DFT results

HSE06 run on MgO2 [Pa-3] finished: computed minimum vertical gap between the valence and conduction bands = 6.48 eV; vs experimental value: MgO2 (Pa-3): optical gap = 4.41 eV (nanostructure, UV-Vis absorption)
r2SCAN run on cubic Pd2ScLu [Fm-3m] finished: calculated density = 9.49 g/cm3, decomposition energy (negative if stable) = 13 meV atom⁻¹, crystal binding energy relative to isolated atoms = 5.05 eV/atom, density of states at the Fermi level = 0.57 per eV per atom